Calculations on MnFe$_{3}$ (space group P2/m) with DFT-PBEsol yield an atomic volume of 11 Å^3/atom.
Calculations on Mg$_{3}$ZnO$_{4}$ (space group Pm$\bar{3}$m) with AM05 yield an atomic volume of 10 Å^3/atom.
With DFT-PBEsol, we obtain for L10 AuAg (space group P4/mmm) (-0.5% biaxial strain in the (100) plane) an atomic volume of 17 Å^3/atom.
With PBE+U, we obtain for Cs$_{2}$KFe$_{2}$O$_{4}$ (space group Cc) an atomic volume of 19 Å^3/atom.
Experiment gives MgH2O2 (P-3m1) a volume of 8.15 Å³/atom (diffraction). Calculations on brucite MgH2O2 (space group P-3m1) with rev-vdW-DF2 yield an atomic volume of 8 Å^3/atom.
Calculations on Mg$_{2}$GeSiN$_{4}$ (space group Pc) (+0.75% [001] uniaxial strain) with DFT-PBE yield an atomic volume of 11 Å^3/atom.
In the lab, InS (Pnnm) shows a volume of 23.29 Å³/atom (diffraction). With PBE+D3(BJ), we obtain for InS (space group P63/mmc) (started as NiAs type) an atomic volume of 22 Å^3/atom.
In experiments on unstrained NaNbS2 (P63/mmc), the volume is 17.81 Å³/atom (diffraction). Calculations on NaNbS$_{2}$ (space group P6$_{3}$/mmc) ((10$\bar{1}$0) plane strained biaxially by +1.5%) with PET-OMAD-S (machine-learned potential) yield an atomic volume of 18 Å^3/atom.
Calculations on SnGe$_{3}$O$_{8}$ (space group Immm) with DFT-PBE yield an atomic volume of 10 Å^3/atom.
With PW91, we obtain for HfNiSi (space group F-43m) (-1.5% biaxial strain in the (001) plane) an atomic volume of 16 Å^3/atom.
With DFT-PBE, we obtain for Sc$_{2}$InBN$_{4}$ (space group R$\bar{3}$m) an atomic volume of 10 Å^3/atom.
Calculations on InGa$_{3}$S$_{4}$ (space group P3m1) with PBE+D3(BJ) yield an atomic volume of 23 Å^3/atom.
With DFT-PBEsol, we obtain for SrAuMnAs$_{2}$ (space group I$\bar{4}$m2) an atomic volume of 21 Å^3/atom.
Calculations on FeCoNi (space group Imm2) ((001) plane strained biaxially by +2%) with MEAM (force field) yield an atomic volume of 12 Å^3/atom.
Calculations on Bi2O2Te (space group R3m) with optB88-vdW yield an atomic volume of 23 Å^3/atom.
With DFT-PBE, we obtain for YInN$_{2}$ (space group P4/mmm) ((001) plane strained biaxially by -1%) an atomic volume of 14 Å^3/atom.
With PET-MAD-S 1.6 (machine-learned potential), we obtain for Ti$_{3}$NiSi$_{4}$ (space group Pm) an atomic volume of 14 Å^3/atom.
Experiment gives Cu (Fm-3m) a volume of 11.81 Å³/atom (diffraction). Calculations on Cu (space group Fm-3m) with PBE+D3 yield an atomic volume of 11 Å^3/atom.
With r²SCAN+D4, we obtain for AlB$_{2}$P$_{3}$ (space group P$\bar{6}$m2) an atomic volume of 16 Å^3/atom.
Calculations on NiZnSn2 (space group P-3m1) (-1% biaxial strain in the (0001) plane) with SevenNet-l3i5 (machine-learned potential) yield an atomic volume of 20 Å^3/atom.
As measured, unstrained BN (P63/mmc) has a volume of 9.04 Å³/atom (diffraction). With GFN1-xTB (tight binding), we obtain for h-BN (space group P6$_{3}$/mmc) (-1% [11$\bar{2}$0] uniaxial strain) an atomic volume of 9 Å^3/atom.
With DFT-PBEsol, we obtain for Ga$_{2}$InAsSb$_{2}$ (space group Imm2) an atomic volume of 28 Å^3/atom.
Experiment gives LiTaO3 (R3c) a volume of 10.56 Å³/atom (diffraction). Calculations on LiTaO$_{3}$ (space group Cmcm) with MACE-MPA-0 (machine-learned potential) yield an atomic volume of 15 Å^3/atom.
With DFT-PBE, we obtain for Y$_{2}$ZrO$_{5}$ (space group C2/c) ((001) plane strained biaxially by +2.25%) an atomic volume of 15 Å^3/atom.
Calculations on stannite-type Cu$_{2}$FeSnSe$_{4}$ with DFT-PBEsol yield an atomic volume of 22 Å^3/atom.
Calculations on Ga$_{4}$PAs$_{3}$ (space group P3m1) with revPBE yield an atomic volume of 24 Å^3/atom.
Calculations on Zn$_{3}$SeTe$_{2}$ (space group P3m1) with Stillinger-Weber (force field) yield an atomic volume of 26 Å^3/atom.
Calculations on MoSSe (space group P-3m1) (P-3m1 order with 10% unlike pairs) with PET-OMAD-S+D3(BJ) (machine-learned potential) yield an atomic volume of 17 Å^3/atom.
Calculations on PbAl$_{2}$HfO$_{6}$ (space group P4/mmm) with MACE-MPA-0 (machine-learned potential) yield an atomic volume of 11 Å^3/atom.
With DFT (LDA), we obtain for rhombohedral double perovskite Ba$_{2}$BiTaO$_{6}$ ((0001) plane strained biaxially by -1%) an atomic volume of 15 Å^3/atom.
Calculations on Cs$_{2}$ZrBr$_{3}$I$_{3}$ (space group R3m) with MACE-MPA-0 (machine-learned potential) yield an atomic volume of 45 Å^3/atom.
Calculations on WMo$_{2}$ (space group Fmmm) with DFT-PBEsol yield an atomic volume of 15 Å^3/atom.